DFT results

crystal & symmetry & system & method & result & measured \\
\hline
trigonal Ga$_{2}$Cu$_{2}$TiMg & P-3m1, No. 164 & - & HSE06 & density of states N(E) averaged over approximately E$_{F}$ ± 0.2 eV 0.247 states/eV per atom & - \\
rhombohedral KBiS$_{2}$ (potassium bismuth sulfide) & R3m, No. 160 & under 3 GPa & optB88-vdW & V/N 26.3 Å³/atom & KBiS2 (R-3m) at ambient pressure: volume 27.18 Å³/atom (293 K, diffraction) \\